First-principles data

HSE06 predicts that sulfur replacing oxygen (site 6 of 8) in triclinic BiNbO4 (1 out of 16) has a calculated largest E_g near the Fermi energy of 3.464 eV and a calculated energy separation between the highest filled and lowest empty states of 3.464 eV. Measurements on undoped BiNbO4 (P-1) find a band gap of 3.36 eV (powder, diffuse reflectance). GAM predicts that the (100) KCuO2 surface [Cmcm, no. 63] (6.7 Å thick) has an E_vac − E_CBM of 3.7 eV. PBEsol gives VMo4Ir5 [P4/mmm] a formation energy of -0.3 eV/atom. PBEsol gives Ta2Ni3PdAu2 [C222, no. 21] a bulk modulus of 231 GPa. r2SCAN predicts that a neutral oxygen vacancy defect in Y2ScInO [P4/mmm, no. 123] (30 atoms per supercell) has a density of states within about 0.4 eV of the Fermi energy of 0.735 states/eV per atom. HSE06 predicts that Fe substituting for V in Nb2VW [P4/mmm] (1 in 8) (remark: not the ground state; doubtful) has a substitutional energy of 0.8 eV. r2SCAN predicts that Pt substituting for Be in BeO [P42/mnm] (6.25% Pt) has a net spin magnetic moment per cell of 2 μB and a highest spin moment of any atom of 1.078 μB. vdW-DF-cx predicts that a neutral calcium vacancy defect in CaRhGeSi2 [I4mm, no. 107] (relative to the pure elements, supercell of 25 atoms) (remark: doubtful: it includes the strain energy of another functional's geometry) has a formation energy E_f of 3.8 eV. PET-MAD-S 1.6 (machine-learned potential) predicts that Y4IrSe3 [Cmmm] has a mean atomic volume of 25 Å3/atom. r2SCAN predicts that a neutral Cd-on-Cr antisite in CdCrF6 [R-3] (32-atom cell) has a calculated energy separation between the highest filled and lowest empty states of 0.042 eV. PET-MAD-S 1.6 (machine-learned potential) gives BaPdAg2 [R-3m, no. 166] a mean atomic volume of 26 Å3/atom. SG4 gives the (11-20) NiAs-type NbS surface (8.1 Å thick) a workfunction of 3.9 eV. r2SCAN predicts that lanthanum replacing barium (site 2 of 2) in 6H-BaFeO3 [P63/mmc, no. 194] (1 out of 6) has a cell length a of 5.589 Å, a c-axis lattice parameter of 13.64 Å, a mean dopant-site bond length (CN = 12) of 2.773 Å and a change in average atomic volume of -1.477 %. r2SCAN+rVV10 gives a neutral sodium interstitial in Na2ThF6 [P-31m, no. 162] (relative to the pure elements, supercell of 27 atoms) (remark: doubtful: it includes the strain energy of another functional's geometry) a formation energy E_f of 1.3 eV. LDA gives the (110) Ga3N2P surface [Cmc21, no. 36] (10.2 Å thick) an E_vac − E_CBM of 4.3 eV. MACE-MPA-0 (machine-learned potential) predicts that the (110) TaMnCo2 surface [Fm-3m, no. 225] (8.3 Å thick) has a surface energy σ of 2.0 J m-2. HSE06 predicts that La3Pd4Zn4 [C2/m, no. 12] has a density of states within about 0.4 eV of the Fermi energy of 0.449 states/eV per atom. PBEsol predicts that ordered RhAs0.5Sb0.5 [P21/c, no. 14] has a density of states within about 0.4 eV of the Fermi energy of 0.471 states/eV per atom, a Voigt–Reuss–Hill shear modulus of 60.57 GPa, an E_Hill of 161.5 GPa, a Hill-averaged Poisson ratio of 0.333, a polycrystalline longitudinal sound velocity of 4.927 km/s and an isotropic aggregate V_S of 2.466 km/s. HSE06 predicts that the (100) surface of SrCuGa2Al [I-4m2] (10.5 Å film) has a calculated band-gap energy of 0.0 eV. LDA gives chlorine replacing fluorine in NaInTiF6 [P312, no. 149] (1 out of 18) (remark: doubtful: it includes the strain energy of another functional's geometry) a substitutional energy of 2.3 eV. rVV10 predicts that a sheet of Ta5Te2 [I4/mmm] (1 layer) has a density of states within about 0.2 eV of the Fermi energy of 0.692 states/eV per atom. PBEsol gives hafnium replacing iridium in honeycomb Li2IrO3 (1 out of 6) a density of states within about 0.4 eV of the Fermi energy of 0.360 states/eV per atom. HSE06 predicts that BaCa [P4/nmm] has a calculated band-gap energy of 0.0 eV. HSE06 predicts that the (110) Fe5Pt4Pd surface [P2/m, no. 10] (4.6 Å thick) has a density of states within about 0.2 eV of the Fermi energy of 0.317 states/eV per atom, a spin polarization near the Fermi level of -26.38 % and a highest spin moment of any atom of 3.502 μB.